Calculated properties

Q: What does DFT-PBEsol give for PbSc2RuO6 [R3] (under biaxial strain of +1% in the (0001) plane)?
A: The net magnetic moment μ is 0.2 μ_B/atom.

Q: What does DFT (LDA) give for CaCo2P2 [I4/mmm]?
A: The net magnetic moment μ is 0.2 μ_B/atom.

Q: What does DFT-HSE06 give for CoCu2In2 [P3m1] (under 16 GPa pressure)?
A: The net magnetic moment μ is 0.3 μ_B/atom.

Q: What does DFT-HSE06 give for MgNdPtGe2 [I-4m2]?
A: The net magnetic moment μ is 0.6 μ_B/atom.

Task: estimate the DFT-r2SCAN result for Rh3Co2 [I4/mmm].
Answer: net magnetic moment μ 1.4 μ_B/atom

Task: estimate the DFT (LDA) result for HfCrSi2C4 [P3m1].
Answer: net magnetic moment μ 0.2 μ_B/atom

Q: What does DFT-r2SCAN give for Mn2OSe [I-42d] (in the Zn2OSe lattice)?
A: The net magnetic moment μ is 2.5 μ_B/atom.

Task: estimate the r2SCAN50 result for CaMn2NAs [Cmcm].
Answer: net magnetic moment μ 0.0 μ_B/atom

Task: estimate the r2SCAN+rVV10 result for NbFe4Au [F-43m].
Answer: net magnetic moment μ 1.4 μ_B/atom

Task: estimate the r2SCAN-L result for Ce3Ni2O6 [I4/mmm] (remark: doubtful).
Answer: net magnetic moment μ 0.3 μ_B/atom

Q: What does AM05+SOC give for LaCoAs [I41md] (on the lattice of LaRhAs)?
A: The net magnetic moment μ is 0.1 μ_B/atom.

Task: estimate the DFT (LDA) result for Mn3RhAs [P-4m2] (remark: doubtful: it relaxed to a cell whose proportions differ from the given one's by over 8%).
Answer: net magnetic moment μ 0.0 μ_B/atom

Task: estimate the MS-B86bl result for HgRhNiIn [F-43m] (in the MgRhNiIn lattice).
Answer: net magnetic moment μ 0.0 μ_B/atom

Task: estimate the DFT-PBEsol result for LaNiO4 [P-1] (-2% axial strain in the [001] direction).
Answer: net magnetic moment μ 0.2 μ_B/atom

Experimentally, unstrained VFeCoGe (alloy, Im-3m) has a saturation moment per atom of 0.4481 μB (100 K, magnetization isotherm to 3 T).
Q: What does DFT-r2SCAN give for VFeCoGe [F-43m] (in the VFeCoSi lattice)?
A: The net magnetic moment μ is 0.5 μ_B/atom.

Task: estimate the DFT (LDA) result for Na2Fe2OTe2 [I4/mmm] (on the lattice of Na2Fe2OSe2).
Answer: net magnetic moment μ 0.9 μ_B/atom